Calculations on 2H-WSSe (No. 186) with PBE+D3(BJ) yield a heat of formation of -0.7 eV atom⁻¹. Calculations on LuNbO4 (No. 65) with LAK (remark: doubtful: it includes the strain energy of another functional's geometry) yield a heat of formation of -3.3 eV atom⁻¹. With LAK, we obtain for multilayer Ti3C2 MXene a density of states within about 0.2 eV of the Fermi energy of 0.313 states/eV per atom. With PBEsol, we obtain for Pb5CdTe6 (C2/m) (+2% uniaxial strain along [100], other dimensions held) (remark: doubtful: the gap is so narrow that the bands may be inverted) an effective mass of electrons of 0.17 mₑ. With LDA, we obtain for an isolated sheet of GeBi2Te4 a calculated band gap Eg of 0.4 eV. Measurements on CsCl (Pm-3m) find a band gap of 8.2 eV. With HSE06, we obtain for B1 CsCl a calculated band gap Eg of 6.3 eV. With LDA, we obtain for TiSi2O6 (C222) (P2 order with 67% unlike pairs) an energy relative to the C222 ordering with 67% unlike pairs of 5.200 meV per atom. With PBE, we obtain for marcasite-type RuSb2 ((001) plane strained biaxially by +2.4%) a ΔE vs. the undeformed cell of 22.08 meV per atom and a mean in-plane stress (negative in compression) of 6.502 GPa. With PBEsol, we obtain for ordered Sn0.125Si0.875C (No. 8) a hole effective mass mh* harmonically averaged over directions of 0.685 mₑ. With r2SCAN+D3(BJ), we obtain for AsI3 (No. 148) (uniaxial [1-100] strain of -1%) a ΔE vs. the undeformed cell of 0.312 meV per atom and an applied uniaxial stress (σ > 0 for tension) of -0.245 GPa. As measured, FePt (P4/mmm) has a volume of 13.70 Å³/atom (diffraction). Calculations on L10 FePt with PBE yield a volume per atom of 14 A^3/atom. Calculations on SrAl2ZrO6 (No. 123) with HSE06@PBE yield a calculated band gap Eg of 3.7 eV. Calculations on an isolated sheet of WSe2 with PBE+rVV10L yield an ionization energy of 5.1 eV. Experiment gives unstrained La2O3 (Ia-3) a volume of 18.62 Å³/atom (diffraction). With PBE, we obtain for hexagonal La2O3 ((0001) plane strained biaxially by +3%) a volume per atom of 17 A^3/atom. Measurements on MnN (θ, tetragonally distorted rocksalt, I4/mmm) find an ordered moment of 3.3 μB (for Mn, 298 K, neutron powder diffraction). Calculations on MnN (No. 139) with PW91 yield a density of states within about 0.4 eV of the Fermi energy of 0.508 states/eV per atom and a maximum atom-resolved spin moment of 2.872 Bohr magnetons. With SevenNet-l3i5 (machine-learned potential), we obtain for CaRuO3 (I4/mcm) a heat of formation of -1.8 eV atom⁻¹. With PBE, we obtain for rock-salt ScN (No. 225) ((001) plane strained biaxially by -0.75%) a minimum optical phonon frequency ω_min at the Γ point (imaginary modes negative) of 272.1 1/cm. With r²SCAN, we obtain for AuGaTe2 (No. 12) a lattice parameter a of 7.104 Å, a unit-cell edge length b of 4.116 Å, a lattice constant c of 7.074 Å, a ρ of 8.903 g/cm³, an avg. NN distance rNN of 2.894 Å and a conventional unit-cell parameter β of 109.7 °. Calculations on TaNbAsSb (No. 7) with PBE yield a volume per atom of 20 A^3/atom. Calculations on ZrSi3O8 (P2/m) with PBE yield a volume per atom of 9 A^3/atom. With r²SCAN, we obtain for ordered GaTe0.5S0.5 (No. 166) ((10-10) plane strained biaxially by -0.5%) a density of states within about 0.2 eV of the Fermi energy of 0.419 states/eV per atom, a mean magnitude of the group velocity on the Fermi surface of 8.430 10⁵ m/s, a ΔE vs. the undeformed cell of 0.374 meV per atom and a mean in-plane stress (negative in compression) of -0.475 GPa. Calculations on AgSn (P63/mmc) with LDA yield a heat of formation of 0.0 eV atom⁻¹. With LDA, we obtain for NbTi3C4 (R-3m) (-1% biaxial strain in the (0001) plane) a lattice parameter a of 3.022 Å, a lattice constant c of 29.97 Å, a ρ of 5.980 g/cm³, an avg. NN distance rNN of 2.139 Å, a shortest Ti nearest-neighbour distance of 2.128 Å and a largest Ti–ligand distance in the first coordination shell of 2.143 Å. Calculations on AgInCuSn (No. 6) with PBEsol yield a density of states within about 0.2 eV of the Fermi energy of 0.337 states/eV per atom.